First-principles data

Crystal, Symmetry, System, Functional, Remark, Result, observed
MoV2Zn, "P4/nmm, tetragonal", -, r2SCAN+D3(BJ), -, N(E) within ~0.2 eV of EF 0.697 states/eV per atom; degree of spin polarisation around EF 32.37 %; maximum spin magnetic moment on a single atom 1.322 μB, -
Au2CaMgSn, "I-4m2, tetragonal", -, HISS, -, computed energy gap 0.00 eV, -
W2SeSO8, Cm, -, DFT-HSE06, -, computed energy gap 0.88 eV, -
MoS4W, "P-6m2, hexagonal", -, PBEsol on HSE06 bands + spin-orbit coupling, -, "one-third of the trace of the electron mobility tensor at 300 K 206.9 cm²/Vs; electron mobility in the ab plane at 300 K 308.6 cm²/Vs; electron mobility (∥ c, 300 K) 3.627 cm²/Vs; μe along the stress axis at 300 K 308.6 cm²/Vs; μn (⊥ stress, avg., 300 K) 156.1 cm²/Vs; orientation-averaged mobility of holes at 300 K 600.3 cm²/Vs", -
PPdSr, "I4_1md, tetragonal", -1% strain applied along the [100] axis, PBEsol+DMFT, -, largest screened d-shell local moment in the paramagnetic phase 0.026 μB; largest instantaneous d-shell magnetic moment 0.668 μB; QP mass enhancement 1.017, -
AsIn2Sb, "I-42d, tetragonal", -, PET-OMAD-S (machine-learned potential), -, E_form -0.13 eV/atom, -
RbHS, Cmcm, "+2% biaxial strain in the (001) plane, other dimensions held", DFT-r2SCAN, -, frequency of the lowest Γ-point optical mode (negative values denote imaginary frequencies) 45.20 cm-1; direction-averaged optical dielectric constant 2.640; polarization-averaged long-wavelength refractive index 1.625, -
BaO3Pd, "P6_3mc, hexagonal", -, DFT-PBEsol, -, E_form -1.60 eV/atom, -
Mg2O4Ti, "Pbam, orthorhombic", -, DFT-PBEsol, -, volume per atom 10.2 Å³/atom, -
RuSe2, "P4_2/mnm, tetragonal", -, GAM, -, volume per atom 21.3 Å³/atom, RuSe2 (Pa-3): volume = 17.41 Å³/atom (diffraction)
CsPbBr2Cl, Cmc21, -, r2SCAN+SOC, -, volume per atom 37.0 Å³/atom, -
LaTaO4, I41/a, -, WC, doubtful: it includes the strain energy of another functional's geometry, E_form -3.45 eV/atom, -
CaSrGaSi, Amm2, -, DFT-HSE06, -, N(E) within ~0.2 eV of EF 0.251 states/eV per atom, -
Al4CdSSb4, "R3m, rhombohedral", -, r2SCAN+rVV10, -, E_form -0.37 eV/atom, -
Ge2Se5Sn4Te, "P3m1, trigonal", biaxially strained by -0.5% in the (11-20) plane, DFT-r2SCAN, -, frequency of the lowest Γ-point optical mode (negative values denote imaginary frequencies) 24.84 cm-1, -
AgAlSTe, "Cc, monoclinic", -, DFT-r2SCAN, -, electron band mass 0.18 m0, -